ScMnCo (Imma), +1.12% shear strain between [010] and [001]; DFT-r2SCAN (remark: not the ground state); density of states within about 0.2 eV of the Fermi level: 0.797 states/eV per atom; spin polarisation near the Fermi level: -22.42 %; largest spin moment on one atom: 1.886 μB
cubic KBi₂ (No. 227), (001) biaxial strain, ε = +3.6%; revPBE (remark: doubtful); density of states within about 0.2 eV of the Fermi level: 0.597 states/eV per atom
monoclinic PdTi₃Ge₂Si₂ (No. 6); DFT-PBEsol; density of states within about 0.2 eV of the Fermi level: 0.656 states/eV per atom
hexagonal In₂MgPb (No. 194); DFT-PBEsol (remark: doubtful: the k-mesh, or the interpolation on it, may be too coarse); density of states within about 0.2 eV of the Fermi level: 0.408 states/eV per atom
trigonal CuGeSb₂Se₅ (No. 156); rev-vdW-DF2; density of states within about 0.2 eV of the Fermi level: 0.451 states/eV per atom
cubic La₃Al (No. 221), in the La₃In lattice; DFT-r2SCAN; density of states within about 0.2 eV of the Fermi level: 1.373 states/eV per atom; mean Fermi velocity: 3.004 10⁵ m/s; shear modulus (Hill average): 18.12 GPa; Young's modulus (Hill average): 45.74 GPa; elastic constant C11: 51.78 GPa; elastic constant C12: 22.19 GPa
rhombohedral NiPt (No. 166); DFT-PBEsol; density of states within about 0.2 eV of the Fermi level: 1.559 states/eV per atom; mean Fermi velocity: 3.175 10⁵ m/s; spin polarisation near the Fermi level: -69.13 %; largest spin moment on one atom: 0.812 μB [measured: Ni0.5Pt0.5 (alloy, Fm-3m): ordered moment 0.28 μB (for Ni, magnetic diffuse neutron scattering)]
rhombohedral CuInTe₂ (No. 160); optB88-vdW; density of states within about 0.2 eV of the Fermi level: 0.161 states/eV per atom; mean Fermi velocity: 3.780 10⁵ m/s